DFT results

| Compound | Space group | System | Functional | Remark | Result | expt. |
|---|---|---|---|---|---|---|
| Sc3Ti5N8 | No. 166 | - | r2SCAN | - | formation enthalpy -2.03 eV per atom | - |
| ZnC5PO3NH6Cl2 | No. 14 | - | G0W0 with spin-orbit coupling | - | calculated band gap Eg 6.27 eV | - |
| ZrTi2N | No. 12 | - | r2SCAN | - | incompressibility 143 GPa | - |
| Zn3SeS2 | No. 9 | - | r2SCAN+rVV10 | - | volume 20.3 Å^3/atom | - |
| Hg2CdTeSe2(1 1 0) surface | No. 36 | - | r2SCAN+rVV10 | - | surface energy 0.29 J/m² | - |
| corundum-type Rh2O3 | - | - | r2SCAN | - | formation enthalpy -0.89 eV per atom | Rh2O3 (phase not stated): formation enthalpy -383 kJ/mol (298 K) |
| Sr6Co3RuO12 | No. 155 | - | r2SCAN+U | - | ρ 5.85 g/cm3; formation energy with respect to competing phases 33 meV/atom | - |
| NiAlW2O8 | P2 | - | r2SCAN+U | - | modulus of rigidity 94 GPa; Young's modulus E 245 GPa | - |
| NbNi | No. 166 | - | r2SCAN | - | incompressibility 208 GPa | - |
| SrV4O9 | P4/n | - | r2SCAN+U | - | modulus of rigidity 40 GPa; Young's modulus E 96 GPa | - |
| CdAlSbTe | R3m | - | G0W0 from r2SCAN | - | calculated minimum direct gap minus fundamental gap from G0W0, excluding exciton binding 0.00 eV | - |
| scheelite-type YVO4 | - | - | r2SCAN | - | ρ 4.78 g/cm3; formation energy with respect to competing phases 24 meV/atom; cohesion energy 6.63 eV per atom | YVO4 (I41/amd): density 4.22 g/cm³ (298 K) |
| Ca2ZnN2 | No. 139 | - | HSE06 | - | calculated direct gap Eg^dir 1.97 eV | smallest direct gap 1.9 eV (crystalline Ca2ZnN2, powder) |
| NaRh(SO4)2 | No. 12 | - | HSE06 | - | calculated direct gap Eg^dir 3.50 eV | - |
| MnFe3Al | P21/c | (120) surface | r2SCAN | - | surface energy 2.15 J/m² | - |
| WIr2(2 1 0) surface | No. 62 | - | r2SCAN | - | work function φ 5.14 eV | - |
| Fe3Co7(0 0 1) surface | No. 123 | - | r2SCAN | - | surface energy 2.72 J/m² | - |
| zinc-blende GaAs | F-43m | - | HSE06 | - | calculated direct gap Eg^dir 1.36 eV | band gap 1.42 eV (300 K) |
| alpha-Zn2V2O7 | - | - | derived from G0W0 from HSE06 | - | G₀W₀ quasiparticle gap opening relative to HSE06 0.82 eV | - |
| CsK2PrSb2O6 | No. 147 | - | r2SCAN+rVV10 | - | formation enthalpy -2.14 eV per atom | - |
| Ag2CdBr4 | No. 65 | - | AFQMC on cohesion (against r2SCAN+rVV10) | - | auxiliary-field quantum Monte Carlo correction to the cohesive energy -0.12 eV per atom | - |
| ScNiH3 | No. 63 | - | r2SCAN | the magnetic order is undecided | magnetization M 0.14 μB/atom | - |
| NaLiS | No. 129 | - | r2SCAN | - | magnetization M 0.00 μB/atom | - |
| Mg2Mn3O8 | C2/m | - | r2SCAN+U | - | formation enthalpy -2.26 eV per atom | - |